Computed values

- monoclinic NiAgSe2S2 (P2/m): PET-OMat-S (machine-learned potential) G_Hill 15.07 GPa, Hill Young's modulus EH 42.26 GPa
- wurtzite GaP (P63mc): DFT-PBE G_Hill 48.36 GPa, Hill Young's modulus EH 120.4 GPa, C11 149.2 GPa, C12 50.45 GPa, C13 34.30 GPa; vs lab value: GaP (F-43m): shear modulus 55.3 GPa (isotropic average of measured elastic constants), Young's modulus 142 GPa
- In3As2Sb (Pm): DFT-PBE (remark: doubtful) G_Hill 22.13 GPa, Hill Young's modulus EH 56.80 GPa, Poisson's ratio (Hill) 0.283, estimated Vickers hardness (empirical correlation) 3.342 GPa, speed of sound (longitudinal, polycrystalline) 3.696 km/s, transverse elastic wave velocity in the polycrystal 2.032 km/s
- orthorhombic Fe2CoPd2Ni3 (Pmm2): PET-OMat-S (machine-learned potential) G_Hill 80.88 GPa, Hill Young's modulus EH 202.0 GPa
- Al2PAs (R3m), on the lattice of Ga2PAs: GFN1-xTB (tight binding) G_Hill 29.29 GPa, Hill Young's modulus EH 72.45 GPa, C11 90.34 GPa, C12 27.71 GPa, C13 20.04 GPa, C33 96.51 GPa
- RuGe2 (Fm-3m): PET-OMat-S (machine-learned potential) G_Hill 21.13 GPa, Hill Young's modulus EH 59.96 GPa, C11 148.8 GPa, C12 109.8 GPa, C44 22.29 GPa, Poisson's ratio (Hill) 0.419
- orthorhombic TaW (Cmmm): PET-OMat-S (machine-learned potential) G_Hill 71.02 GPa, Hill Young's modulus EH 193.7 GPa, Poisson's ratio (Hill) 0.363, speed of sound (longitudinal, polycrystalline) 4.320 km/s, transverse elastic wave velocity in the polycrystal 2.001 km/s, Debye temperature from elastic constants 260.6 K
- trigonal ordered ZnSe0.5Te0.5 (P3m1): PET-OMat-S (machine-learned potential) G_Hill 22.61 GPa, Hill Young's modulus EH 58.39 GPa, C11 79.10 GPa, C12 35.69 GPa, C13 23.75 GPa, C33 94.64 GPa
- hexagonal InP (P-6m2): PET-OMat-S (machine-learned potential) G_Hill 18.36 GPa, Hill Young's modulus EH 50.15 GPa, total energy per atom referenced to the wurtzite (B4) structure 387.5 meV per atom; vs lab value: InP (F-43m): Young's modulus 86 GPa; InP (zincblende, F-43m): shear modulus 36.5 GPa (isotropic polycrystal average)
- trigonal Cd2ZnI6 (P-3m1): PET-OMAD-S+D3(BJ) (machine-learned potential) G_Hill 13.12 GPa, Hill Young's modulus EH 33.43 GPa, C11 52.86 GPa, C12 19.30 GPa, C13 11.22 GPa, C33 37.58 GPa
- cubic CsSnI3 (Pm-3m): SevenNet-0+D3(BJ) (machine-learned potential) G_Hill 7.41 GPa, Hill Young's modulus EH 19.22 GPa, C11 36.87 GPa, C12 5.12 GPa, C44 4.21 GPa, Poisson's ratio (Hill) 0.296
- monoclinic Ti3VO8 (Cm): MACE-MPA-0 (machine-learned potential) G_Hill 55.24 GPa, Hill Young's modulus EH 148.3 GPa, Poisson's ratio (Hill) 0.342, speed of sound (longitudinal, polycrystalline) 7.949 km/s, transverse elastic wave velocity in the polycrystal 3.893 km/s, Debye temperature from elastic constants 564.8 K
- In3Ga2AlAs6 (C222): DFT-PBEsol G_Hill 32.60 GPa, Hill Young's modulus EH 83.22 GPa, Poisson's ratio (Hill) 0.277, estimated Vickers hardness (empirical correlation) 4.922 GPa, speed of sound (longitudinal, polycrystalline) 4.484 km/s, transverse elastic wave velocity in the polycrystal 2.492 km/s
- monoclinic Hf2SiN4 (Cc): MACE-MPA-0 (machine-learned potential) G_Hill 77.92 GPa, Hill Young's modulus EH 199.1 GPa, Poisson's ratio (Hill) 0.278, speed of sound (longitudinal, polycrystalline) 5.316 km/s, transverse elastic wave velocity in the polycrystal 2.950 km/s, Debye temperature from elastic constants 431.1 K
- CsCl-type TiZn: DFT-PBEsol G_Hill 56.17 GPa, Hill Young's modulus EH 146.8 GPa, C11 153.6 GPa, C12 113.5 GPa, C44 108.6 GPa, Poisson's ratio (Hill) 0.307
- CsCl-type CsI: DFT (LDA) G_Hill 10.03 GPa, Hill Young's modulus EH 25.14 GPa, C11 29.47 GPa, C12 10.64 GPa, C44 10.47 GPa; vs lab value: shear modulus 7.28 GPa (CsCl type, 295 K, Hill average of measured single-crystal constants, ultrasonic pulse), Young's modulus 18 GPa, C11 24.46 GPa (CsCl type, single crystal, 298 K, adiabatic), C12 6.664 GPa (300 K), C44 6.3 GPa (CsCl type, single crystal, 298 K)
- monoclinic Si3Se2O4 (C2): MACE-MPA-0 (machine-learned potential) G_Hill 29.76 GPa, Hill Young's modulus EH 78.07 GPa, Poisson's ratio (Hill) 0.312, speed of sound (longitudinal, polycrystalline) 5.915 km/s, transverse elastic wave velocity in the polycrystal 3.093 km/s, Debye temperature from elastic constants 391.9 K
- trigonal ZnSiN2 (P3m1): PET-MAD-S 1.6 (machine-learned potential) G_Hill 104.0 GPa, Hill Young's modulus EH 262.6 GPa, C11 334.8 GPa, C12 122.5 GPa, C13 85.20 GPa, C33 403.2 GPa
- tetragonal ordered InAs0.5Sb0.5 (P-4m2): DFT-PBE (remark: doubtful) G_Hill 19.58 GPa, Hill Young's modulus EH 50.98 GPa, C11 70.22 GPa, C12 25.77 GPa, C13 32.98 GPa, C33 62.71 GPa
- monoclinic ordered Mg2Cd0.5Zn0.5As2 (Pm): MACE-MPA-0 (machine-learned potential) G_Hill 19.62 GPa, Hill Young's modulus EH 51.40 GPa, Poisson's ratio (Hill) 0.310, speed of sound (longitudinal, polycrystalline) 4.036 km/s, transverse elastic wave velocity in the polycrystal 2.118 km/s, Debye temperature from elastic constants 252.4 K
- tetragonal Co2Fe2Ni (I4mm): PET-OMat-S (machine-learned potential) G_Hill 48.70 GPa, Hill Young's modulus EH 133.2 GPa
- rhombohedral ScCdInO4 (R3m): MACE-MPA-0+D3(BJ) (machine-learned potential) G_Hill 32.63 GPa, Hill Young's modulus EH 90.55 GPa, C11 199.8 GPa, C12 126.0 GPa, C13 85.22 GPa, C33 215.6 GPa
- tetragonal SrCuGaP2 (I-4m2): WC G_Hill 20.88 GPa, Hill Young's modulus EH 57.13 GPa, C11 164.2 GPa, C12 27.55 GPa, C13 39.35 GPa, C33 115.2 GPa
- monoclinic Mg3CdHg2Te6 (Pm): SevenNet-l3i5 (machine-learned potential) G_Hill 11.24 GPa, Hill Young's modulus EH 30.15 GPa, Poisson's ratio (Hill) 0.342, speed of sound (longitudinal, polycrystalline) 2.991 km/s, transverse elastic wave velocity in the polycrystal 1.467 km/s, Debye temperature from elastic constants 148.8 K